{"compound": "SiBiTe3", "space_group": "R-3", "system": "sheet, 2 layers", "method": "DFT-LDA", "calculated Eg [eV]": 1.02, "experiment": "bulk SiBiTe3 (R-3): band gap = 0.25 eV (infrared absorption edge)"}
{"compound": "Pd₂Si", "space_group": "P31m", "system": "point defect Sn_Pd (4-fold site), 1 in 18", "method": "DFT (PBEsol)", "density of states within about 0.4 eV of the Fermi energy [states/eV per atom]": 0.253}